{"formula": "MgMnSe2", "sg": "P-4m2", "case": "+2% biaxial strain in the (001) plane, other dimensions held", "xc": "PBEsol+DMFT", "largest long-lived d-shell local moment in the paramagnetic state [μ_B]": 4.822, "maximum short-time (τ = 0) d-shell moment [μ_B]": 4.840}
{"formula": "AuCu2In8Ni", "sg": "I4/mmm", "xc": "AM05", "remark": "doubtful", "density of states N(E) averaged over approximately E_F ± 0.4 eV [states/eV per atom]": 0.393}
{"formula": "La2HfRh4Ge3", "sg": "P-4m2", "case": "+1% biaxial strain in the (100) plane", "xc": "PBEsol", "density of states N(E) averaged over approximately E_F ± 0.2 eV [states/eV per atom]": 0.517, "total energy per atom referenced to zero strain [meV atom⁻¹]": 1.981, "half-trace of the in-plane stress tensor (compression negative) [GPa]": 1.719}
{"formula": "cesium hexachloroniobate(V) (CsNbCl6)", "sg": "R-3m", "xc": "HSE06", "formation enthalpy [eV per atom]": -1.60}
{"formula": "Cr2MoVN4", "sg": "P3m1", "case": "P3m1 order with 4% unlike pairs", "xc": "r2SCAN", "crystallographic density D_x [g/cc]": 7.337, "avg. NN distance r_NN [angstrom]": 2.055, "unit cell dimension a [angstrom]": 2.761, "length of lattice vector c [angstrom]": 21.04}
{"formula": "CaO3Sb", "sg": "R-3", "case": "+4.5% shear strain between [11-20] and [0001]", "xc": "vdW-DF2", "total energy per atom referenced to zero strain [meV atom⁻¹]": 4.174, "shear stress component [GPa]": 1.905}
{"formula": "Cs2H6Pd", "sg": "Fm-3m", "xc": "DD-RSH-CAM", "theoretical direct gap E_g,dir [eV]": 6.142}
{"formula": "Co4PtTi5", "sg": "P4/mmm", "xc": "r2SCAN", "density of states N(E) averaged over approximately E_F ± 0.2 eV [states/eV per atom]": 0.745, "spin polarisation of the electronic states near the Fermi level [%]": 34.55, "largest local spin magnetic moment μ_spin [μ_B]": 1.470}
{"formula": "C9H8ClNO3", "sg": "P-1", "case": "at 1.5 GPa", "xc": "TASK", "hole effective mass m_h* harmonically averaged over directions [mₑ]": 3.763}
{"formula": "HgIn4Sb4Se", "sg": "R3m", "case": "+1.6% uniaxial strain along [11-20], other dimensions held", "xc": "r2SCAN", "avg. NN distance r_NN [angstrom]": 2.777, "minimum first-shell coordination distance d_min of Se [angstrom]": 2.622, "longest Se–neighbour distance in the first coordination sphere [angstrom]": 2.853}
{"formula": "tristrontium dibismuthide (Sr3Bi2)", "sg": "R-3c", "xc": "LAK", "remark": "doubtful: it includes the strain energy of another functional's geometry", "relative energy vs. the R-3 polymorph [meV atom⁻¹]": 70.11}
{"formula": "Ta3Ti2W3", "sg": "Immm", "case": "+0.8% uniaxial strain along [001]", "xc": "HISS", "density of states N(E) averaged over approximately E_F ± 0.2 eV [states/eV per atom]": 0.658, "total energy per atom referenced to zero strain [meV atom⁻¹]": 0.861, "applied uniaxial stress (σ > 0 for tension) [GPa]": 1.624}
{"formula": "CdHg2S5Zn2", "sg": "R3m", "xc": "Stillinger-Weber (force field)", "volume per atom [Å³ per atom]": 22.8}
{"formula": "BaPb2Te3", "sg": "P-3m1", "case": "+0.5% biaxial strain in the (0001) plane", "xc": "DD-r2SCANH", "theoretical direct gap E_g,dir [eV]": 1.831, "median optical transition energy E_med [eV]": 3.453}
{"formula": "SSb2Sr4", "sg": "I4/mmm", "xc": "HSE06", "remark": "doubtful", "electron effective mass [mₑ]": 0.30}
{"formula": "HgMg2SeTe3Zn", "sg": "P1", "xc": "vdW-DF-C09", "remark": "doubtful: it includes the strain energy of another functional's geometry", "energy relative to the ordered Pmm2 structure [meV atom⁻¹]": -10.39}
{"formula": "Ga2NTi2Y2", "sg": "I4/mmm", "xc": "PET-MAD-S 1.6 (machine-learned potential)", "lowest Γ-point phonon frequency excluding acoustic modes (imaginary reported as negative) [cm-1]": -258.0}
{"formula": "dimorphite (tetraarsenic trisulfide)", "sg": "Pnma", "case": "at 2 GPa", "xc": "HSE06+D3", "volume per atom [Å³ per atom]": 23.9, "measured": "As4S3 (Pnma) at ambient pressure: volume 26.28 Å³/atom (diffraction)"}
{"formula": "CrMo2N5W2", "sg": "P3m1", "case": "+1.5% uniaxial strain along [0001]", "xc": "r2SCAN", "mean transverse normal strain [%]": -0.355}
{"formula": "HfIn5Rh", "sg": "P4/mmm", "case": "at 0.5 GPa", "xc": "r2SCAN", "volume per atom [Å³ per atom]": 21.5}
{"formula": "AlCuMg2Te4", "sg": "I-42m", "xc": "SCAN", "electron effective mass [mₑ]": 0.17}
{"formula": "CrGaRh", "sg": "P3m1", "xc": "r2SCAN", "net magnetic moment μ [μ_B/atom]": 1.12}
{"formula": "Cs2I6NaV", "sg": "P-3m1", "xc": "LDA", "remark": "doubtful: the average over energy may be far from the value at the Fermi level itself, and can even change the other way", "density of states N(E) averaged over approximately E_F ± 0.2 eV [states/eV per atom]": 0.734}
{"formula": "Ge6H16O4P2", "sg": "P-1", "xc": "HSE06+D3(BJ)", "theoretical electronic band gap [eV]": 4.14}
{"formula": "GaPt6Ta", "sg": "P4/mmm", "xc": "PET-OMat-S (machine-learned potential)", "formation enthalpy [eV per atom]": -0.61}
{"formula": "NaBa2O6At", "sg": "Fm-3m", "case": "-1.2% uniaxial strain along [001]", "xc": "r2SCAN", "total energy per atom referenced to zero strain [meV atom⁻¹]": 1.090, "applied uniaxial stress (σ > 0 for tension) [GPa]": -1.711}
{"formula": "Al2Hf6Pt", "sg": "P-62m", "case": "+1.6% uniaxial strain along [1-100]", "xc": "r2SCAN", "mean transverse normal strain [%]": -0.476}
{"formula": "CoSiTi", "sg": "Pnma", "case": "-2.4% biaxial strain in the (001) plane", "xc": "PBEsol", "density of states N(E) averaged over approximately E_F ± 0.4 eV [states/eV per atom]": 0.771, "total energy per atom referenced to zero strain [meV atom⁻¹]": 15.75, "half-trace of the in-plane stress tensor (compression negative) [GPa]": -8.300}
{"formula": "Cs6TeSO8F2", "sg": "F-43m", "case": "+3% biaxial strain in the (111) plane", "xc": "PET-OMAD-S (machine-learned potential)", "volume per atom [Å³ per atom]": 25.3}
{"formula": "CGe7Si6", "sg": "R3m", "case": "at 4 GPa", "xc": "GFN1-xTB (tight binding)", "theoretical electronic band gap [eV]": 0.00}
{"formula": "ordered InP0.5Sb0.5", "sg": "P-4m2", "case": "at 1.5 GPa", "xc": "HSEsol", "remark": "doubtful", "density of states N(E) averaged over approximately E_F ± 0.2 eV [states/eV per atom]": 0.338}
{"formula": "NiPd4", "sg": "R-3m", "case": "spins alternating (0001) planes", "xc": "r2SCAN", "net magnetic moment μ [μ_B/atom]": 0.00}